MACE-MPA-0 (machine-learned potential) run on D03 Fe3Ge, -2.4% uniaxial strain along [111] (remark: without LO-TO splitting) finished: top optical phonon = 269 cm⁻¹
PET-OMAD-S (machine-learned potential) run on PtV3Hf2 (space group R-3m, no. 166), +0.75% uniaxial strain along [0001] (remark: without LO-TO splitting) finished: top optical phonon = 312 cm⁻¹
HSE06 run on Pd2VTa (space group P4mm, no. 99) (remark: without LO-TO splitting) finished: top optical phonon = 273 cm⁻¹
rev-vdW-DF2 run on ZnSnS2 (space group R3m, no. 160) (remark: without LO-TO splitting) finished: top optical phonon = 340 cm⁻¹
SevenNet-l3i5 (machine-learned potential) run on orthorhombic cadmium metastannate (remark: without LO-TO splitting) finished: top optical phonon = 655 cm⁻¹
PBEsol run on Cu4PdCa (space group F-43m, no. 216) (remark: without LO-TO splitting) finished: top optical phonon = 300 cm⁻¹
rVV10 run on Sb2Se2Te (space group R-3m, no. 166) (remark: without LO-TO splitting) finished: top optical phonon = 177 cm⁻¹
MACE-MPA-0 (machine-learned potential) run on Ru3Sb2 (space group P-3m1, no. 164) (remark: without LO-TO splitting) finished: top optical phonon = 230 cm⁻¹
r2SCAN run on WH (space group P63/mmc), -3% biaxial strain in the (0001) plane (remark: without LO-TO splitting) finished: top optical phonon = 1103 cm⁻¹
r2SCAN run on MgZnHfO4 (space group Imma) (remark: without LO-TO splitting) finished: top optical phonon = 686 cm⁻¹
LDA run on SnGeS3 (space group R-3, no. 148) (remark: without LO-TO splitting) finished: top optical phonon = 299 cm⁻¹ [expt.: SnGeS3 (P21/c): highest zone-centre phonon = 432 cm⁻¹ (single crystal, 4.2 K, unpolarised Raman scattering)]
PBEsol run on AuK2Cs3Sb2 (space group R-3m, no. 166), -1.2% biaxial strain in the (0001) plane (remark: without LO-TO splitting) finished: top optical phonon = 163 cm⁻¹
PET-OMAD-S (machine-learned potential) run on Zn5HgSe2Te4 (space group P3m1, no. 156) (remark: without LO-TO splitting) finished: top optical phonon = 223 cm⁻¹
PET-OMat-S (machine-learned potential) run on MgAg2Al2 (space group C2/m), at 3 GPa (remark: without LO-TO splitting) finished: top optical phonon = 357 cm⁻¹
SevenNet-0+D3(BJ) (machine-learned potential) run on ordered In0.5Ga0.5S0.75Se0.25 (space group R3m, no. 160) (remark: without LO-TO splitting) finished: top optical phonon = 311 cm⁻¹
HSE06+D3(BJ) run on ordered TiS2Br1.5Cl0.5 (space group P1, no. 1) (remark: without LO-TO splitting) finished: top optical phonon = 617 cm⁻¹
HSE06 run on Sr2Ag (space group Pnnm), at 2 GPa (remark: without LO-TO splitting) finished: top optical phonon = 138 cm⁻¹
PBEsol run on Mo3W4 (space group R-3m, no. 166) (remark: without LO-TO splitting) finished: top optical phonon = 241 cm⁻¹
PBEsol run on Sr6SeSTe4 (space group C2/m) (remark: without LO-TO splitting) finished: top optical phonon = 191 cm⁻¹
HSE03 run on hexagonal molybdenum phosphide, -3% biaxial strain in the (11-20) plane (remark: without LO-TO splitting) finished: top optical phonon = 450 cm⁻¹ [expt.: unstrained MoP (P-6m2): highest zone-centre phonon = 409 cm⁻¹ (single crystal, Raman at room temperature)]
PBEsol run on Mg4ZnS5 (space group I-4m2) (remark: without LO-TO splitting) finished: top optical phonon = 415 cm⁻¹
PBEsol run on PbZrCaO5 (space group P-1, no. 2) (remark: without LO-TO splitting) finished: top optical phonon = 686 cm⁻¹
PBEsol run on Rb2I2BrCl (space group Cm), +2.25% shear strain between [001] and [010] (remark: without LO-TO splitting) finished: top optical phonon = 186 cm⁻¹
r2SCAN run on Hf3TiO8 (space group C2/m), -0.8% biaxial strain in the (001) plane (remark: without LO-TO splitting) finished: top optical phonon = 811 cm⁻¹